First-principles data

According to HSE06, orthorhombic BiCuSe₂ in No. 62 has a calculated widest DOS gap near the Fermi level E_F of 1.179 eV and a calculated occupied-unoccupied gap of 1.179 eV.

At the r2SCAN+rVV10 level, the (101̄0) facet of hexagonal Cu₂ScMg in No. 194 (11.4 Å thick film) shows a N(E) within ~0.2 eV of E_F of 0.677 states/eV per atom.

At the SCAN+rVV10 level, monoclinic ordered MoS₀.₅Te₁.₂₅Se₀.₂₅ in No. 6 shows a formation energy from the elements of -0.48 eV per atom.

At the MS0 level, cubic InCo₃ in No. 221 shows a total magnetic moment per atom of 1.06 μ_B/atom.

According to HISS, the (110) facet of tetragonal Al₅CuNi₃Ir in No. 99 (4.1 Å thick film) has a calculated VBM–CBM gap of 0.00 eV.

According to r2SCAN, the (110) surface of NbRhAl2 in P4/mmm (6.2 Å film) has a N(E) within ~0.2 eV of E_F of 0.760 states/eV per atom.

At the PBEsol level, hexagonal AgK₃F₄ in No. 194 shows a formation energy from the elements of -2.21 eV per atom.

According to MACE-MPA-0 (machine-learned potential), a neutral zinc antisite on the mercury site (site 1 of 3) in orthorhombic ordered Cd₀.₁₂₅Hg₀.₅Zn₀.₃₇₅Te in No. 35 (vs. pure elements, 32 atoms/cell) has an energy of formation of -0.56 eV.

According to r2SCAN, hexagonal CaSe (calcium monoselenide) in No. 194 has a calculated VBM–CBM gap of 2.90 eV. Measurements on CaSe (NaCl type, Fm-3m) find a band gap of 3.85 eV (single crystal, 2 K, indirect, X conduction band to Gamma valence band).

At the r2SCAN level, a neutral Au vacancy (8-fold site) in Au4In2Sb in P21/m (28-atom cell) shows an average nearest-neighbor outward relaxation at the defect site of -0.013 angstrom and a largest displacement of a host atom of 0.285 angstrom.

According to PBEsol, the (11-20) surface of ZrNi2Sn in P63/mmc (10.6 Å film) has a surface energy σ of 1.90 J/m².

According to SCAN+rVV10, hexagonal ZnTi₆As₂ in No. 189 (remark: doubtful: it includes the strain energy of another functional's geometry) has a formation energy from the elements of -0.69 eV per atom.

According to HSE06, monoclinic GaAuS₂ in No. 9 has a calculated widest DOS gap near the Fermi level E_F of 2.356 eV and a calculated occupied-unoccupied gap of 2.356 eV.

According to LDA, tellurium-site arsenic (site 2 of 2) in trigonal ordered PtSe₁.₂Te₀.₈ in No. 164 (1/12 substitution) has a N(E) within ~0.4 eV of E_F of 0.358 states/eV per atom.

According to PBEsol, cubic Ag₃AsO₄ (trisilver arsenate) in No. 218 has an atomic volume of 14.1 Å3/atom. As measured, it has a volume of 14.31 Å³/atom (diffraction).

At the PET-MAD-S 1.6 (machine-learned potential) level, a neutral Se vacancy (6-fold site) in Sc6ZrSe8 in I4/mmm (30-atom cell, from the pure elements) shows an energy of formation of 4.14 eV.

At the HSE06 level, the (100) facet of monoclinic Ni₂Co₃Fe₂ in No. 12 (7.7 Å thick film) shows a calculated VBM–CBM gap of 0.00 eV.

According to optPBE-vdW, carbon-site germanium (site 4 of 6) in trigonal AlTa₂Zr₂C₃ in No. 156 (1/24 substitution) has a N(E) within ~0.4 eV of E_F of 0.362 states/eV per atom.

According to optB88-vdW, a (100) film of Nb8V2Mo (about 8 Å thick (on the ordered crystal's own axes), with Ti for the outermost V) has a N(E) within ~0.2 eV of E_F of 1.314 states/eV per atom.

At the r2SCAN level, monoclinic RuCaBa₂Se₆ in No. 12 shows a total magnetic moment per atom of 0.00 μ_B/atom.

According to HSE06, magnesium-site indium in cubic ZnPdRhMg in No. 216 (1/8 substitution) (remark: doubtful) has a substitution energy E_sub of 0.03 eV.

At the BLYP level, Sb substituting for Ni (site 2 of 2) in alpha-NiMoO4 in C2/m (1 in 4) shows a cell spin magnetic moment of 5 μ_B and a maximum site-projected spin moment of 1.497 μ_B.

According to r2SCAN+D3(BJ)+SOC, the (110) facet of tetragonal AlPtY₂ in No. 123 (7.5 Å thick film) has a work function of 3.61 eV.

At the r2SCAN level, silicon-site nickel (next to 3 Ru, 4 Sc and 2 Ti) in monoclinic Ru₃TiSc₂Si₃ in No. 8 (1/9 substitution) shows a substitution energy E_sub of 1.50 eV.

According to PBEsol, the (101̄0) facet of hexagonal Cu₂Ti in No. 191 (10.9 Å thick film) has a N(E) within ~0.2 eV of E_F of 0.811 states/eV per atom.

According to PBEsol, a neutral As-on-Ga antisite (site 4 of 8) in Ga8As7Sb in Pm (32-atom cell, from the pure elements) has an energy of formation of 1.85 eV.

According to r2SCAN+SOC, the (101) facet of tetragonal ordered Ta₀.₈Nb₀.₂Mo in No. 123 (9.4 Å thick film) has a N(E) within ~0.2 eV of E_F of 0.814 states/eV per atom.

According to PBEsol, the (100) facet of matlockite-type cerium(III) oxychloride (4.0 Å thick film) has a spin polarisation in the vicinity of the Fermi level of 99.94 % and a maximum site-projected spin moment of 0.891 μ_B.

According to HSE06, oxygen-site nitrogen (4-fold site) in rhombohedral CoBaSe₂O₈ in No. 148 (1/24 substitution) has a substitution energy E_sub of 5.45 eV.

At the PBEsol level, Ba2Rh in P-3m1 shows a formation energy from the elements of -0.08 eV per atom.

According to r2SCAN+D4, a neutral strontium-site vacancy in tetragonal Ga₃Ag₅Sr₂ in No. 115 (vs. pure elements, 30 atoms/cell) (remark: doubtful: it includes the strain energy of another functional's geometry) has an energy of formation of 3.31 eV.

At the PBEsol level, tetragonal ordered Ba₀.₅Ca₀.₅Mg₂Au₃ in No. 139 shows an atomic volume of 20.2 Å3/atom.